DFT results

## Pb3Si5 in C222
SevenNet-l3i5 (machine-learned potential) results
min. optical phonon freq. at Γ (imag. as negative): -69.74 1/cm

## SnGeSi4O12 in C2, -2.4% biaxial strain in the (001) plane
GGA-PBEsol results
mean atomic volume: 13.1 Å3/atom

## tellurium in P3_121
GGA-PBEsol results
remark: doubtful
Voigt–Reuss–Hill shear modulus: 23.44 GPa
Young's modulus E in the Hill approximation: 57.95 GPa
elastic stiffness constant C11: 53.78 GPa
elastic stiffness constant C12: 13.13 GPa
elastic stiffness constant C13: 33.74 GPa
elastic stiffness constant C33: 88.32 GPa
experiment: shear modulus = 16.67 GPa (A8, approximate), Young's modulus = 39.23 GPa (298 K), C11 = 34.4 GPa (single crystal), C12 = 9 GPa (single crystal, 293 K, ultrasonic), C13 = 25 GPa (trigonal, single crystal), C33 = 72 GPa

## NaLiNbSe2 in P3m1
GGA-PBEsol results
remark: doubtful: it includes the strain energy of another functional's geometry
E_f: -0.68 eV/atom

## GeZr2TiO8 in Pmm2
LDA results
conduction-band effective mass: 0.57 m_0

## Li2NbBiS6 in R-3
GGA-PBEsol results
mean atomic volume: 20.5 Å3/atom

## LiFeF3 in P2_13
GGA-PBEsol results
largest local spin magnetic moment μ_spin: 3.403 μ_B

## CaCu2O2 in I4_1/amd, uniaxial [110] strain of -0.8%
r²SCAN results
lattice parameter a: 5.227 Å
unit-cell parameter c: 9.564 Å
mass per unit volume: 5.062 g/cm3
mean nearest-neighbour distance: 1.934 Å
min. Ca–1NN distance: 2.281 Å
d_max from Ca to its first coordination shell: 2.281 Å

## lithium indium oxide in I4_1/amd, +1.2% (001) biaxial strain
HSE06@PBE results
calculated band-gap energy: 3.34 eV
experiment: unstrained LiInO2 (tetragonal, I41/amd): band gap = 4.0 eV (powder, UV-vis diffuse reflectance)

## HfMnGa2 in Cmmm
GGA-PBE results
net spin moment: 0.61 μB per atom

## K4CdP2 in R-3m, uniaxial [11-20] strain of -0.8%
MS2 results
remark: doubtful
hole effective mass mh* harmonically averaged over directions: 2.429 m_0

## FeCoPt2B4 in Pm, -1.6% (100) biaxial strain
GGA-PBE results
remark: doubtful: the average over energy may be far from the value at the Fermi level itself, and can even change the other way
DOS within ~0.2 eV of EF: 0.233 states/eV per atom

## NiAl7 in I4/mmm
GGA-PBE results
DOS within ~0.2 eV of EF: 0.324 states/eV per atom

## chalcopyrite-type zinc germanium phosphide, uniaxial [001] strain of +1.5%
GGA-PBEsol results
low-frequency dielectric constant: 13.9
experiment: unstrained ZnGeP2 (chalcopyrite, I-42d): static permittivity = 11.48

## spinel cadmium chromium selenide in Fd-3m, uniaxial [111] strain of -1%
GGA-PBE results
calculated band-gap energy: 0.33 eV
experiment: unstrained CdCr2Se4 (spinel, Fd-3m): optical gap = 1.35 eV (190 K, optical absorption edge)

## Mn2Ni4HgGe in R-3m
SevenNet-l3i5 (machine-learned potential) results
E_f: -0.09 eV/atom

## KLaSn2O6 in P4/mmm
GGA-PBE results
E_f: -2.11 eV/atom

## Cd7SnS4Se4 in Cmmm
MACE-MPA-0 (machine-learned potential) results
mean atomic volume: 22.7 Å3/atom

## BaAg2S2 in P-3m1
AM05 results
E_f: -0.84 eV/atom

## TiSe2O6 in P21/c
HSE03 results
calculated Eg (direct): 3.803 eV

## Mn7Co in Im-3m
PET-OMat-S (machine-learned potential) results
incompressibility: 129 GPa

## TaW3C2 in P63/mmc, at 12 GPa
r²SCAN results
DOS within ~0.4 eV of EF: 0.605 states/eV per atom

## calcium cyanamide in R-3m, strained +4.5% in shear between [0001] and [1-100]
LDA results
hole effective mass mh* harmonically averaged over directions: 0.759 m_0
strain energy per atom: 0.001 meV per atom
shear stress: 0.025 GPa

## CdGePSb in R3m, lattice fixed to that of CdGePAs
rev-vdW-DF2 results
calculated band-gap energy: 0.00 eV

## bcc vanadium, pressurized to 6 GPa
r²SCAN results
mean atomic volume: 12.9 Å3/atom
experiment: V (Im-3m) at ambient pressure: volume = 13.85 Å³/atom (300 K, diffraction)

## CsCl-type ruthenium aluminide, uniaxial [001] strain of -4.5%
PET-OMAD-S (machine-learned potential) results
remark: without LO-TO splitting
maximum zone-center phonon frequency (no LO-TO splitting): 330 1/cm

## TiSiC2 in P3m1
SevenNet-l3i5 (machine-learned potential) results
min. optical phonon freq. at Γ (imag. as negative): 43.28 1/cm

## Lu2TaNbO8 in P2
GGA-PBEsol results
mass per unit volume: 8.872 g/cm3
mean nearest-neighbour distance: 1.966 Å
lattice parameter a: 5.052 Å
lattice parameter b: 5.356 Å
unit-cell parameter c: 5.230 Å
lattice parameter β (conventional cell): 96.19 deg

## CrNbC2 in R-3m
LDA results
DOS within ~0.2 eV of EF: 0.756 states/eV per atom
avg. Fermi velocity vF: 2.703 10⁵ m/s
spin polarisation in the vicinity of the Fermi level: 35.10 %
largest local spin magnetic moment μ_spin: 1.323 μ_B

## SrCr2Ga2O7 in C2/c
PBE+U results
E_f: -2.37 eV/atom

## Pb2SnTiO6 in Amm2
GGA-PBEsol results
remark: without LO-TO splitting
maximum zone-center phonon frequency (no LO-TO splitting): 770 1/cm

## wurtzite SiGe in P6_3mc
SevenNet-l3i5 (machine-learned potential) results
incompressibility: 72 GPa